First-principles data

Formula, Space group, System, Functional, Remark, Result, experiment
Ga1 In3 Se4, "P3m1, no. 156", +2.4% uniaxial strain along [1-100], PBE+D3(BJ), -, "E(ε) − E(0) 2.908 meV atom⁻¹; uniaxial stress (+ tensile, − compressive) 1.374 GPa", -
orthorhombic BaTiO3, -, -, DFT-LDA, doubtful, hole effective mass (harmonic mean over directions) 1.153 m₀, -
Ga1 N6 Sc5, "P-6m2, no. 187", -1.5% uniaxial strain along [0001], PET-OMat-S (machine-learned potential), -, "E(ε) − E(0) 2.433 meV atom⁻¹; uniaxial stress (+ tensile, − compressive) -3.987 GPa", -
Ga2 Li2 Sr1, "I4/mmm, no. 139", -, PET-OMat-S (machine-learned potential), -, E_f -0.29 eV atom⁻¹, -
L21 TiCo2Mn, -, -, DFT (PBEsol), -, average DOS within approximately ±0.2 eV of the Fermi level 0.495 states/eV per atom; Fermi velocity averaged over the Fermi surface 2.777 10⁵ m/s; spin polarization ratio near the Fermi energy 53.69 %; largest local magnetic moment (spin contribution) 2.892 Bohr magnetons, -
Ge2 Hf1 O8 Zr1, "I-4m2, no. 119", -, DFT (PBE), -, E_f -2.57 eV atom⁻¹, -
In1 Se1, -, "two-dimensional crystal, +2% uniaxial strain along a shortest lattice vector", DFT (PBEsol), -, cell parameter a 4.083 angstrom; b-axis lattice constant 11.02 angstrom; average nearest-neighbor distance 2.654 angstrom; thickness excluding van der Waals radii 3.338 angstrom; d_min(In–first shell) 2.654 angstrom; d_max from In to its first coordination shell 2.757 angstrom, -
Hf2 Na1 O6 Sc1, "Pmm2, no. 25", at 4.5 GPa, DFT (PBEsol), doubtful, d_min(Hf–first shell) 1.960 angstrom, -
Al1 In2 Sb3, "P3m1, no. 156", -, PET-OMat-S (machine-learned potential), -, volume 34.3 A^3/atom, -
KLaTi2O6, Amm2, -1% uniaxial strain along [100], DFT (PBEsol), -, cell parameter a 7.726 angstrom; b-axis lattice constant 5.515 angstrom; unit cell dimension c 5.518 angstrom; density 5.223 g/cm^3; average nearest-neighbor distance 2.068 angstrom; d_min(K–first shell) 2.733 angstrom, -
magnetite (Fe3O4), -, -1.6% biaxial strain in the (001) plane, DFT (PBEsol), -, density 5.498 g/cm^3; average nearest-neighbor distance 1.896 angstrom; d_min(O–first shell) 1.849 angstrom; d_max from O to its first coordination shell 2.050 angstrom; ε_zz (z normal to the (001) plane) 1.941 %, "unstrained Fe3O4 (magnetite, Fd-3m): density = 5.17 g/cm³ (specific gravity)"
cubic YSn3, -, on the lattice of YPb3, DFT-LDA, -, polycrystalline P-wave velocity 2.955 km s⁻¹; S-wave velocity of the polycrystalline material 1.352 km s⁻¹; elastic Debye temperature θ_D 151.2 K, unstrained YSn3 (Pm-3m): Debye temperature = 210 K (calorimetric)
Fe1 Nb1 O6 Pb2, "Fm-3m, no. 225", at 5 GPa, PW91, -, total magnetic moment per atom 0.46 μB per atom, -
P3 Sn4, "R-3m, no. 166", -, DFT (PBE), -, average DOS within approximately ±0.2 eV of the Fermi level 0.317 states/eV per atom, -
Al2 Ga1 In1 O6, "Cm, no. 8", -2% uniaxial strain along [100], DFT (PBEsol), -, volume 10.7 A^3/atom, -
GaSbSe3, -, sheet, SevenNet-l3i5 (machine-learned potential), -, min. optical phonon freq. at Γ (imag. as negative) -45.62 cm-1, -